First-principles data

AgZnIn in P3m1, neutral In vacancy, 27-atom cell; r2SCAN; average outward movement of the atoms coordinating the defect site: -0.012 Å; maximum host-atom displacement: 0.270 Å
RuAuZn₂ in P4/mmm, no. 123, neutral point defect Ru_Au, 32-atom host supercell; HSE06; near-Fermi-level density of states (DOS, window half-width ≈ 0.4 eV): 0.383 states/eV per atom
Hf₃ZrTiSe₁₀, point defect Sb_Se (site 2 of 10) in a sheet, site fraction 1/20; r2SCAN; lattice parameter along the a axis: 3.735 Å; unit-cell parameter b: 16.28 Å; separation of the outermost nuclei along the surface normal: 3.453 Å; avg. dopant–NN distance (3 neighbors): 2.905 Å; relative change in area per atom: -0.484 %
Hf₅Bi₄ in I4/m, no. 87; PET-OMat-S (machine-learned potential); incompressibility: 61 GPa
(010)-oriented RuIrCo₃ surface in Imm2, no. 44, 5.3 Å thin film; r2SCAN; net spin moment: 1.49 μ_B/atom
In8P5Sb3 in P1, Te substituting for Sb (site 1 of 3), 1 in 6; LDA (remark: doubtful: it includes the strain energy of another functional's geometry); substitution energy E_sub: -0.01 eV
Ta₃B₄ in Immm, no. 71, point defect Pb_Ta (7-fold site), site fraction 1/15; r²SCAN+SOC (remark: doubtful: it includes the strain energy of another functional's geometry); substitution energy E_sub: 7.55 eV
ScAsS4 in I-4; HSE06; lattice parameter along the a axis: 6.140 Å; cell length c: 8.675 Å; density: 2.520 g/cc; nearest-neighbor distance averaged over all atoms: 2.220 Å; average nearest-neighbor distance around Sc (CN = 4): 2.481 Å
Sc₃Pt₂Au in P4/mmm, no. 123; LDA; near-Fermi-level density of states (DOS, window half-width ≈ 0.4 eV): 0.695 states/eV per atom
Ag₂GeS₃ in Cm, no. 8, point defect Te_S (next to 2 Ag and 2 Ge), site fraction 1/18; optB88-vdW; theoretical widest DOS gap near the Fermi level EF: 0.512 eV; theoretical energy separation between the highest filled and lowest empty states: 0.512 eV; vs lab value: undoped Ag2GeS3 (Cmc21): band gap = 1.98 eV (optical absorption edge)
W2Ru5Ir in I4/mmm; SCAN+rVV10; near-Fermi-level density of states (DOS, window half-width ≈ 0.4 eV): 0.727 states/eV per atom
antiperovskite Fe₃PtN, point defect C_N, dopant: C, 25%; PBEsol; lattice parameter along the a axis: 3.799 Å; avg. dopant–NN distance (6 neighbors): 1.897 Å; change in cell volume per atom: 0.121 %